Simulation summary

Ti2AlN MAX phase was studied in DFT-PBEsol, where its elastic constant C33 equals 304.9 GPa and its elastic constant C44 equals 135.5 GPa. Mg3ZnO4 [R-3m] was studied in DFT-PBEsol, where its elastic constant C33 equals 331.1 GPa, its elastic constant C44 equals 86.63 GPa, its Poisson's ratio (Hill average) equals 0.243, its longitudinal speed of sound in a polycrystal equals 8.228 km/s, its transverse speed of sound in a polycrystal equals 4.792 km/s and its elastic Debye temperature equals 748.5 K. GaPSe3 [No. 148] was studied in DFT (LDA), where its elastic constant C33 equals 32.90 GPa, its elastic constant C44 equals 10.32 GPa and its Poisson's ratio (Hill average) equals 0.318. Within DFT-PBEsol, ScCu2GaO4 [No. 164] is found to have an elastic constant C33 of 440.8 GPa, an elastic constant C44 of 22.91 GPa, a Poisson's ratio (Hill average) of 0.353, a longitudinal speed of sound in a polycrystal of 6.402 km/s, a transverse speed of sound in a polycrystal of 3.053 km/s and an elastic Debye temperature of 449.2 K. Al2PAs [P-4m2] was studied in DFT-PBE, where its elastic constant C33 equals 113.8 GPa, its elastic constant C44 equals 55.62 GPa, its Poisson's ratio (Hill average) equals 0.257, its Vickers hardness (empirical estimate) equals 6.557 GPa, its longitudinal speed of sound in a polycrystal equals 6.657 km/s and its transverse speed of sound in a polycrystal equals 3.807 km/s. GeC [No. 166] was studied in GFN1-xTB (tight binding), where its elastic constant C33 equals 356.1 GPa and its elastic constant C44 equals 71.15 GPa. Within DFT-PBEsol, Ca2ZrTiO6 [No. 123] (using the Pb2ZrTiO6 cell parameters) is found to have an elastic constant C33 of 288.8 GPa and an elastic constant C44 of 73.61 GPa. ScInN2 [No. 123] (pressure: 6 GPa) was studied in DFT-PBE, where its elastic constant C33 equals 329.3 GPa and its elastic constant C44 equals 129.2 GPa. Within DFT-PBE, BaCd2P2 [No. 164] is found to have an elastic constant C33 of 90.03 GPa and an elastic constant C44 of 29.52 GPa. Within DFT-r2SCAN, Cs2ThF6 [P-62m] is found to have an elastic constant C33 of 117.1 GPa, an elastic constant C44 of 13.74 GPa, a Poisson's ratio (Hill average) of 0.322, a longitudinal speed of sound in a polycrystal of 3.451 km/s, a transverse speed of sound in a polycrystal of 1.770 km/s and an elastic Debye temperature of 219.8 K. GaAl2N3 [No. 156] was studied in DFT-PBE, where its elastic constant C33 equals 407.9 GPa and its elastic constant C44 equals 97.64 GPa. TlGaF4 [No. 119] was studied in DFT (LDA), where its elastic constant C33 equals 38.90 GPa, its elastic constant C44 equals 15.93 GPa and its hole mass (harmonic mean over directions) equals 1.033 m_e. Within DFT-PBEsol, CuCsClI [No. 123] is found to have an elastic constant C33 of 85.33 GPa, an elastic constant C44 of 2.80 GPa and a Poisson's ratio (Hill average) of 0.332. ZrSe2 [No. 164] was studied in rev-vdW-DF2, where its elastic constant C33 equals 39.51 GPa, its elastic constant C44 equals 11.71 GPa and its Poisson's ratio (Hill average) equals 0.217. Within DFT-r2SCAN, Sc3GaN4 [No. 123] is found to have an elastic constant C33 of 386.6 GPa, an elastic constant C44 of 169.7 GPa, a Poisson's ratio (Hill average) of 0.205, a longitudinal speed of sound in a polycrystal of 9.208 km/s, a transverse speed of sound in a polycrystal of 5.612 km/s and an elastic Debye temperature of 828.5 K. Within DFT-PBE, MgTl2As2 [No. 166] is found to have an elastic constant C33 of 61.10 GPa and an elastic constant C44 of 6.39 GPa. As measured, InP (F-43m) has a Poisson's ratio of 0.292 (isotropic average of measured elastic constants), a longitudinal speed of sound of 5.16 km/s and a transverse speed of sound of 3.08 km/s. As measured, InP (cubic, F-43m) has a Knoop hardness of 535 kgf/mm², or 5.25 GPa (298 K). Within DFT-PBEsol, InP [R-3m] is found to have an elastic constant C33 of 141.4 GPa, an elastic constant C44 of 25.97 GPa, a Poisson's ratio (Hill average) of 0.277, a Vickers hardness (empirical estimate) of 4.741 GPa, a longitudinal speed of sound in a polycrystal of 4.664 km/s and a transverse speed of sound in a polycrystal of 2.589 km/s. Within DFT-PBE, Ge3Sn3N8 [P-6] is found to have an elastic constant C33 of 269.0 GPa, an elastic constant C44 of 45.38 GPa, a Poisson's ratio (Hill average) of 0.282, a Vickers hardness (empirical estimate) of 7.829 GPa, a longitudinal speed of sound in a polycrystal of 5.553 km/s and a transverse speed of sound in a polycrystal of 3.062 km/s. Within vdW-DF-cx, Cs2FCl [R-3m] is found to have an elastic constant C33 of 33.74 GPa and an elastic constant C44 of 16.42 GPa. Experimentally, Cd (P63/mmc) has a C33 of 51.3 GPa (hcp, single crystal), a C44 of 19.85 GPa (hcp, single crystal, 300 K, adiabatic), a Poisson's ratio of 0.29 (hexagonal, polycrystal, derived from measured elastic moduli), a longitudinal speed of sound of 2.8 km/s, a transverse speed of sound of 1500 m/s (from measured elastic properties) and a Debye temperature of 209 K (A3). Within r2SCAN+D3(BJ), hcp Cd [P63/mmc] is found to have an elastic constant C33 of 43.85 GPa, an elastic constant C44 of 16.04 GPa, a Poisson's ratio (Hill average) of 0.310, a longitudinal speed of sound in a polycrystal of 3.130 km/s, a transverse speed of sound in a polycrystal of 1.643 km/s and an elastic Debye temperature of 197.6 K. Within DFT-PBE, cristobalite-type BPO4 is found to have an elastic constant C33 of 160.9 GPa, an elastic constant C44 of 63.97 GPa, a Poisson's ratio (Hill average) of 0.112, a longitudinal speed of sound in a polycrystal of 7.240 km/s, a transverse speed of sound in a polycrystal of 4.786 km/s and an elastic Debye temperature of 700.7 K. Within DFT-PBEsol, Sr2AlTaO6 [No. 123] (using the Ba2AlTaO6 cell parameters) is found to have an elastic constant C33 of 213.5 GPa, an elastic constant C44 of 99.92 GPa, a Poisson's ratio (Hill average) of 0.211, a longitudinal speed of sound in a polycrystal of 6.590 km/s, a transverse speed of sound in a polycrystal of 3.988 km/s and an elastic Debye temperature of 562.4 K. Ni6PSn2 [No. 189] was studied in DFT-PBE, where its elastic constant C33 equals 162.9 GPa and its elastic constant C44 equals 48.24 GPa. GeSi4C5 [No. 119] was studied in GFN1-xTB (tight binding), where its elastic constant C33 equals 319.5 GPa, its elastic constant C44 equals 167.4 GPa, its Poisson's ratio (Hill average) equals 0.226, its Vickers hardness (empirical estimate) equals 19.89 GPa, its longitudinal speed of sound in a polycrystal equals 10.24 km/s and its transverse speed of sound in a polycrystal equals 6.091 km/s.